Calculated properties

Task: estimate the optPBE-vdW result for Cu2Se (copper(I) selenide) in No. 164.
Answer: calculated band gap 0.0 eV
As measured, Cu2Se (phase not stated) has a band gap of 1.2 eV (298 K, direct).

Task: estimate the DFT-HSE06 result for NbWMoS6 in P3m1.
Answer: calculated band gap 0.0 eV

Q: What does DFT-HSE06 give for CrMnSb2O8 in No. 65 (shear strain of +0.75% between the [010] and [100] directions)?
A: The calculated band gap is 2.0 eV.

Task: estimate the PBEsol+DMFT result for Cr3Fe in No. 63 (-0.8% (001) biaxial strain).
Answer: calculated band gap 0.0 eV

Q: What does DFT-HSE06 give for ordered Mg0.25Cd0.75S0.5Se0.5 in No. 160 (+3% (0001) biaxial strain)?
A: The calculated band gap is 1.1 eV.

Q: What does TASK give for PbS in R3m?
A: The calculated band gap is 2.7 eV.
When PbS (Fm-3m) is measured, the band gap is 0.41 eV (direct).

Task: estimate the vdW-DF3-opt2 result for CdO in Fm-3m (-4.5% uniaxial strain along [001], other dimensions held).
Answer: calculated band gap 0.0 eV
Measurements on unstrained CdO (Fm-3m) find an optical gap of 2.2 eV.

Q: What does HSE06@PBE give for KSrCO3F in P-6m2 (-1% biaxial strain in the (0001) plane)?
A: The calculated band gap is 6.0 eV.
In experiments on unstrained KSrCO3F (P-6m2), the optical gap is 6.36 eV (single crystal, UV transmission cut-off wavelength).